{"formula": "Al3Ga4N7", "sg": "R3m, rhombohedral", "xc": "PBEsol", "V/N [A^3/atom]": 8.9}
{"formula": "NbTaO2I4", "sg": "Cm, monoclinic", "xc": "r²SCAN+D3(BJ)", "V/N [A^3/atom]": 27.1}
{"formula": "bcc barium metal", "xc": "PET-OMat-S (machine-learned potential)", "V/N [A^3/atom]": 63.9, "observed": "volume 62.50 Å³/atom (5 K, diffraction)"}
{"formula": "HgCdSr4As4", "sg": "Cm, monoclinic", "xc": "r²SCAN", "V/N [A^3/atom]": 29.0}
{"formula": "Ga2CdHf", "sg": "C2/m, monoclinic", "xc": "r²SCAN", "V/N [A^3/atom]": 17.9}
{"formula": "Ge5SSeTe3", "sg": "Cm, monoclinic", "case": "-1% biaxial strain in the (001) plane", "xc": "HISS+SOC", "V/N [A^3/atom]": 25.6}
{"formula": "MgH4O2I2", "sg": "C2/m, monoclinic", "xc": "PBEsol", "V/N [A^3/atom]": 18.8}
{"formula": "Ti2HfS2Se4", "sg": "P3m1, trigonal", "xc": "rVV10", "V/N [A^3/atom]": 22.6}